DFT results

crystal  space group  case  method  result  expt.
Ti4CuGa  Cmmm  -  DFT (r2SCAN)  copper electric field gradient (V_zz) -3.01 ×10²¹ V/m²; copper electric field gradient (EFG) asymmetry parameter 0.03; Cu quadrupolar coupling magnitude 16.0 MHz; highest zero-field quadrupole resonance frequency of the Cu nuclei 8.01 MHz; gallium electric field gradient (V_zz) -0.35 ×10²¹ V/m²; gallium electric field gradient (EFG) asymmetry parameter 0.24  -
La2Ru3Ge5  Ibam  -  DFT (r2SCAN)  mean Bader charge on lanthanum atoms 1.52 e; mean Bader charge on ruthenium atoms -0.64 e; mean Bader charge on germanium atoms -0.22 e  -
Sc3Ni2Si3  Cmcm  -  DFT (r2SCAN)  average interband dielectric loss factor ε″ over the 800–2500 nm band 33  -
CaZn2Ge2  C2/m  -  DFT (r2SCAN)  absorption cross section per particle volume (C_abs/V) for a small sphere immersed in water, 400 to 700 nm 9.2 μm²/μm³; absorption cross section per particle volume (C_abs/V) for a small sphere immersed in water, 700 to 1350 nm 2.9 μm²/μm³  -
Ba2AsS3Cl  Pnma  -  r2SCAN+rVV10  volume 28 A^3/atom  -
LaMg2PtSi  I4mm  -  DFT (r2SCAN)  CIE L* 81; CIE a* 4; CIE b* 5; C* 6  -
δ-strontium metasilicate  -  -  DFT (r2SCAN)  bulk modulus B 74 GPa  SrSiO3 (Pm-3m): bulk modulus 211 GPa (diamond-anvil cell P-V data)
BaCr4S7  P2_1/c  -  DFT (r2SCAN)  C11 119 GPa; C12 29.9 GPa; C13 26.4 GPa; C22 118 GPa; C23 42.6 GPa; C33 131 GPa  -
Zr6MnBi2  P-62m  -  DFT (r2SCAN)  density of states at the Fermi level 0.55 per eV per atom  -
Li2MgSnCl6  R3  119Sn Mössbauer resonance  DFT (r2SCAN)  Sn IS vs. CaSnO3 or SnO2 4.42 mm/s; nuclear quadrupole splitting of Sn -0.11 mm/s; tin electric field gradient (V_zz) 1.34 ×10²¹ V/m²; tin electric field gradient (EFG) asymmetry parameter 0.00  -
Pd3RhTe8  C2/m  -  r2SCAN+rVV10  width of the hyperbolic frequency range 0.00 eV; average interband dielectric loss factor ε″ over the 800–2500 nm band 49  -
AgZnAl2  P4mm  -  DFT (r2SCAN)  4d-projected local density of states at the Fermi level per eV per silver atom 0.059; 3d-projected local density of states at the Fermi level per eV per zinc atom 0.009; 3p-projected local density of states at the Fermi level per eV per aluminum atom 0.29  -
Rb2Np3ZrO12  R-3m  -  r2SCAN+U  Zr quadrupolar coupling magnitude 7.16 MHz; highest zero-field quadrupole resonance frequency of the Zr nuclei 2.15 MHz  -
La3Al2MoO9  P-3m1  -  r2SCAN+U  m_e* (∥ ab) 0.66 m₀; electron effective mass along the c axis 0.64 m₀  -
Sc3HfIn4  Pmma  -  DFT (r2SCAN)  saturation magnetic polarisation J_s 0.17 T; spin polarisation P(E_F) 43 %  -
Ta3IrN  Cmcm  -  DFT (r2SCAN)  unscreened intraband plasma energy 3.76 eV; lowest of the three principal unscreened plasma energies 3.31 eV; lowest plasmon energy 22.40 eV; α_s (opaque sample) 41 %; fraction of daylight transmitted by a 10-nm-thick film 20 %; width of the hyperbolic frequency range 0.00 eV  -